{"compound": "LaLu2AcTe6", "space_group": "Amm2", "method": "r2SCAN", "density [g/cm³]": 7.27, "energy above competing phases [meV/atom]": 3, "cohesive energy [eV/atom]": 4.71}
{"compound": "SrMgMn2O6", "space_group": "Pmn21", "method": "r2SCAN+U", "largest atomic moment [μB]": 2.60, "magnetisation [T]": 0.00, "lead of parallel spins over the best other order [meV per magnetic atom]": -3.6}
{"compound": "Ba5O14V5", "space_group": "No. 164", "method": "r2SCAN+U", "volume [Å³/atom]": 14.6}
{"compound": "Ni7Zr2", "space_group": "No. 12", "method": "PBE", "volume [Å³/atom]": 13.0, "observed": "volume 12.76 Å³/atom (diffraction)"}
{"compound": "CdH5IN2", "space_group": "No. 8", "method": "HSE06", "calculated band gap [eV]": 2.96}
{"compound": "cesium chromium tribromide (CsCrBr3)", "space_group": "No. 127", "method": "r2SCAN+U+rVV10", "net magnetic moment [μB/atom]": 0.80}
{"compound": "Ga3LaRu2", "space_group": "No. 191", "method": "r2SCAN", "density [g/cm³]": 8.51, "cohesive energy [eV/atom]": 4.70, "states at Fermi level [per eV per atom]": 0.467}
{"compound": "Cl5Cs3Ni", "space_group": "No. 140", "system": "compare: mixture", "method": "LDA", "volume in LDA [Å³ per atom]": 30.21, "formation energy in LDA [eV per atom]": -1.668}
{"compound": "Sc2TeO6", "space_group": "P42/mnm", "method": "r2SCAN", "net magnetic moment [μB/atom]": 0.00}
{"compound": "HfO2", "space_group": "Pmn21", "method": "HSE06", "calculated band gap [eV]": 5.43, "observed": "HfO2 (monoclinic, P21/c): band gap 6.0 eV (approximate)"}
{"compound": "AgCl3Mn", "space_group": "No. 182", "method": "r2SCAN+rVV10", "density [g/cm³]": 3.95, "cohesive energy [eV/atom]": 3.35}
{"compound": "ordered RbI0.5Cl0.5", "space_group": "No. 225", "method": "r2SCAN+rVV10", "net magnetic moment [μB/atom]": 0.00}